Computed values

Na5H4F [R-3m], neutral Na vacancy (VNa) (site 3 of 3), 30 atoms per supercell by hybrid DFT (HSE06) → calculated width of the largest electronic gap close to E_F 4.283 eV, calculated gap between the highest occupied and lowest unoccupied levels 0.000 eV, net magnetic moment of the simulation cell (spin only) 1 Bohr magnetons, largest local spin magnetic moment μ_spin 0.166 Bohr magnetons
scandium indium gallium nitride Sc4InGa3N8 [P3m1], neutral N vacancy (VN) (site 3 of 8), 48 atoms per supercell by hybrid DFT (HSE06) (remark: doubtful: the k-mesh, or the interpolation on it, may be too coarse) → calculated width of the largest electronic gap close to E_F 1.987 eV, net magnetic moment of the simulation cell (spin only) 0.500 Bohr magnetons, largest local spin magnetic moment μ_spin 0.075 Bohr magnetons
BaZnOS [Pca21], neutral Ba vacancy (VBa), 32 atoms per supercell by hybrid DFT (HSE06) → calculated width of the largest electronic gap close to E_F 1.734 eV, net magnetic moment of the simulation cell (spin only) 2 Bohr magnetons, largest local spin magnetic moment μ_spin 0.461 Bohr magnetons; vs lab value: undoped BaZnOS (orthorhombic): band gap 3.9 eV
mercury zinc telluride HgZnTe2 [P1], substitutional Cd impurity at the Zn site (CdZn) (site 1 of 3), 1-in-6 replacement by TM → calculated width of the largest electronic gap close to E_F 0.277 eV, calculated gap between the highest occupied and lowest unoccupied levels 0.277 eV
In6GaP3As4 [R3m] by HSEsol → calculated width of the largest electronic gap close to E_F 0.774 eV, calculated gap between the highest occupied and lowest unoccupied levels 0.774 eV
potassium copper selenide KCu3Se2 [C2/m] by hybrid DFT (HSE06) → calculated width of the largest electronic gap close to E_F 1.037 eV, calculated gap between the highest occupied and lowest unoccupied levels 1.037 eV
Y2VO5 [C2/c] by HISS → calculated width of the largest electronic gap close to E_F 4.037 eV, calculated gap between the highest occupied and lowest unoccupied levels 4.037 eV, largest local spin magnetic moment μ_spin 0.781 Bohr magnetons
PrC3O6H3 [R3m], neutral O vacancy (VO) (2-fold site), 26 atoms per supercell by HSE12s (remark: doubtful) → calculated width of the largest electronic gap close to E_F 3.604 eV
SnGe4SiN8 [I-4], neutral N vacancy (VN) (next to 2 Ge and 1 Si), 28 atoms per supercell by DD-RSH-CAM (remark: doubtful: a hybrid seldom loses a moment, so this one has probably kept a false state from its start) → calculated width of the largest electronic gap close to E_F 1.901 eV, calculated gap between the highest occupied and lowest unoccupied levels 0.000 eV, net magnetic moment of the simulation cell (spin only) 0.000 Bohr magnetons, largest local spin magnetic moment μ_spin 0.000 Bohr magnetons
3C-GaP, substitutional Mo impurity at the Ga site (MoGa), 1-in-16 replacement by hybrid DFT (HSE06) → calculated width of the largest electronic gap close to E_F 0.827 eV, calculated gap between the highest occupied and lowest unoccupied levels 0.000 eV, net magnetic moment of the simulation cell (spin only) 1 Bohr magnetons, largest local spin magnetic moment μ_spin 0.857 Bohr magnetons; vs lab value: undoped GaP (zincblende, F-43m): band gap 2.25 eV (300 K)
MgPbSSe [P-6m2], P substituting for S (next to 6 Mg), 1 in 8 by DFT-PBEsol → calculated width of the largest electronic gap close to E_F 0.529 eV, calculated gap between the highest occupied and lowest unoccupied levels 0.000 eV
AgSbO3 [C2/m], neutral antisite Ag on the Sb sublattice (AgSb), 30 atoms per supercell by SCAN+rVV10 → calculated width of the largest electronic gap close to E_F 0.465 eV, calculated gap between the highest occupied and lowest unoccupied levels 0.465 eV; vs lab value: undoped AgSbO3 (phase not stated): band gap 2.58 eV
zinc tantalum oxide ZnTa2O6 [Imm2], substitutional S impurity at the O site (SO) (site 2 of 3), 1-in-24 replacement by hybrid DFT (HSE06) → calculated width of the largest electronic gap close to E_F 2.819 eV, calculated gap between the highest occupied and lowest unoccupied levels 2.819 eV; vs lab value: undoped ZnTa2O6 (Pbcn): band gap 4.36 eV
SrPtPoO6 [P312], neutral O vacancy (VO), 27 atoms per supercell by r2SCAN0 (remark: doubtful) → calculated width of the largest electronic gap close to E_F 2.250 eV
Mg2PbSnSe4 [Pmm2], neutral Pb-on-Sn antisite, 32-atom cell by PBEsol0 → calculated width of the largest electronic gap close to E_F 1.839 eV, calculated gap between the highest occupied and lowest unoccupied levels 1.839 eV
TaNO [C2/m], Ir substituting for Ta (next to 3 N and 3 O), 1 in 12 by DFT-PBEsol (remark: doubtful: it relaxed to a cell whose proportions differ from the given one's by over 8%) → calculated width of the largest electronic gap close to E_F 1.089 eV, calculated gap between the highest occupied and lowest unoccupied levels 0.221 eV; vs lab value: undoped TaNO (C2/m): optical gap 2.15 eV (roughly, at an unstated temperature)